{"formula": "monoclinic PbSr2O3", "sg": "C2, no. 5", "xc": "r²SCAN+rVV10", "average volume per atom [Å³ per atom]": 17.4}
{"formula": "orthorhombic Hg2Zn2S3O12", "sg": "Cmcm, no. 63", "xc": "r²SCAN+rVV10", "average volume per atom [Å³ per atom]": 13.2}
{"formula": "trigonal YLaO2Se", "sg": "P3m1, no. 156", "xc": "r²SCAN", "average volume per atom [Å³ per atom]": 19.1}
{"formula": "rhombohedral NaGeBr3", "sg": "R-3, no. 148", "xc": "r²SCAN", "average volume per atom [Å³ per atom]": 32.3}
{"formula": "orthorhombic CuAgTl2S2", "sg": "Pccm, no. 49", "xc": "r²SCAN", "average volume per atom [Å³ per atom]": 22.6}
{"formula": "trigonal CuLi6Si2", "sg": "P3m1, no. 156", "xc": "r²SCAN", "average volume per atom [Å³ per atom]": 13.6}
{"formula": "parkerite-type Bi2Rh3S2", "xc": "r²SCAN", "average volume per atom [Å³ per atom]": 20.1}
{"formula": "hexagonal Be2Ir3La", "sg": "P6/mmm, no. 191", "xc": "r²SCAN", "average volume per atom [Å³ per atom]": 15.1}
{"formula": "Cu2Ga2Te3S", "sg": "Cm", "xc": "r²SCAN+rVV10", "average volume per atom [Å³ per atom]": 24.7}
{"formula": "orthorhombic SnCrSe2", "sg": "Cmcm, no. 63", "xc": "r²SCAN+rVV10", "average volume per atom [Å³ per atom]": 25.5}
{"formula": "monoclinic LaKGeSe4", "sg": "P21, no. 4", "xc": "r²SCAN", "average volume per atom [Å³ per atom]": 30.5}
{"formula": "rhombohedral octalithium plumbate (Li8PbO6)", "sg": "R-3, no. 148", "xc": "r²SCAN", "average volume per atom [Å³ per atom]": 9.2, "measured": "volume 9.24 Å³/atom (diffraction)"}